First-principles data

When a sheet of CdNiCl4 is calculated with GGA-PBEsol, the magnetic moment per atom is 0.33 μB per atom.
When cubic NiO (biaxially strained by +1.5% in the (001) plane) is calculated with HSE (remark: not the ground state), the magnetic moment per atom is 1.00 μB per atom.
As measured, Co2MnGa (Fm-3m) has a saturation moment per atom of 1.035 μB (5 K, magnetometry). When Heusler Co2MnGa is calculated with r²SCAN, the magnetic moment per atom is 1.10 μB per atom.
We ran GGA-PBE on orthorhombic Fe2Co3Ni3 in Pmmm, no. 47 (+1.2% axial strain in the [100] direction) and found that its magnetic moment per atom is 1.50 μB per atom.
We ran LDA on tetragonal Ba2NiCl4I2 in I4/mmm, no. 139 and found that its magnetic moment per atom is 0.22 μB per atom.
When trigonal Pt7Rh3 in P3m1, no. 156 is calculated with GGA-PBE (remark: doubtful), the magnetic moment per atom is 0.01 μB per atom.
We ran GGA-PBE on monoclinic Nb6CrAs4 in C2/m, no. 12 and found that its magnetic moment per atom is 0.20 μB per atom.
We ran LDA on NiN6H12O4 in C2/m and found that its magnetic moment per atom is 0.09 μB per atom.
When zeta-Mn2N in Pbcn (+2.4% uniaxial strain along [001]) is calculated with GGA-PBE, the magnetic moment per atom is 1.39 μB per atom.
We ran WC on monoclinic VNb2TaO8 in Pm, no. 6 (sheared by +2.25% between the [010] and [100] axes) and found that its magnetic moment per atom is 0.20 μB per atom.
We ran LAK on NdCd in Pm-3m (+2% biaxial strain in the (110) plane, other dimensions held) and found that its magnetic moment per atom is 2.00 μB per atom.
We ran GGA-PBE on tetragonal Ti2Cr2FeSb2 in I4/m, no. 87 and found that its magnetic moment per atom is 0.49 μB per atom.
We ran GGA-PBE on tetragonal TiTaO4 in I-4m2, no. 119 (+3% strain along [100], no Poisson relaxation) and found that its magnetic moment per atom is 0.13 μB per atom.
When tetragonal GdCo2Si2 in I4/mmm, no. 139 (-2.4% axial strain in the [001] direction) is calculated with GGA-PBE, the magnetic moment per atom is 1.43 μB per atom.
When Y2MoCrO7 in Imma is calculated with r²SCAN, the magnetic moment per atom is 0.36 μB per atom.
When tetragonal SbNiO3 in P4mm, no. 99 (fixed SbMnO3 cell) is calculated with rev-vdW-DF2, the magnetic moment per atom is 0.00 μB per atom.